When WRb<sub>2</sub>I<sub>2</sub>Br<sub>4</sub> (space group I4/mmm, tetragonal) is calculated with r2SCAN+U+rVV10, the maximum local magnetic moment is 1.39 μB, the μ<sub>0M</sub> is 0.00 T and the energy change from FM to the most stable non-FM ordering is -7 meV per magnetic atom.
We ran r2SCAN+U on FeF<sub>3</sub> (space group P4<sub>2</sub>/mnm, tetragonal) and found that its maximum local magnetic moment is 4.07 μB, its μ<sub>0M</sub> is 0.00 T and its energy change from FM to the most stable non-FM ordering is -92 meV per magnetic atom. Measurements on FeF3 (Fd-3m) find an ordered moment of 3.32 μB (for Fe, by neutron scattering). Measurements on FeF3 (R-3c) find a saturation magnetisation of 0.00402 T (300 K, weak ferromagnetic moment).
When CrAlO<sub>3</sub> (space group R-3, rhombohedral) is calculated with r2SCAN+U, the maximum local magnetic moment is 2.41 μB, the μ<sub>0M</sub> is 0.00 T and the energy change from FM to the most stable non-FM ordering is -76 meV per magnetic atom.
We ran r2SCAN meta-GGA on NiFeSrAs<sub>2</sub> (space group I-4m2, tetragonal) and found that its maximum local magnetic moment is 2.67 μB, its μ<sub>0M</sub> is 0.00 T, its abs(P(E<sub>F</sub>)) is 0.0 % and its energy change from FM to the most stable non-FM ordering is -216 meV per magnetic atom.
We ran r2SCAN meta-GGA on TiU<sub>2</sub>BaN<sub>5</sub> (space group Immm, orthorhombic) and found that its maximum local magnetic moment is 1.17 μB, its μ<sub>0M</sub> is 0.27 T, its abs(P(E<sub>F</sub>)) is 92 % and its energy change from FM to the most stable non-FM ordering is 19 meV per magnetic atom.
When Ni<sub>3</sub>K<sub>4</sub>F<sub>11</sub> (space group Cmmm, orthorhombic) is calculated with r2SCAN+U, the maximum local magnetic moment is 1.68 μB, the μ<sub>0M</sub> is 0.00 T and the energy change from FM to the most stable non-FM ordering is -35 meV per magnetic atom.
When RhMnLiO<sub>4</sub> (space group Imma, orthorhombic) is calculated with r2SCAN meta-GGA, the maximum local magnetic moment is 2.56 μB, the μ<sub>0M</sub> is 0.00 T and the energy change from FM to the most stable non-FM ordering is -2 meV per magnetic atom.
When Cs3Mn2As2F13 (space group C2/m) is calculated with r2SCAN+U, the maximum local magnetic moment is 4.22 μB, the μ<sub>0M</sub> is 0.00 T and the energy change from FM to the most stable non-FM ordering is -15 meV per magnetic atom.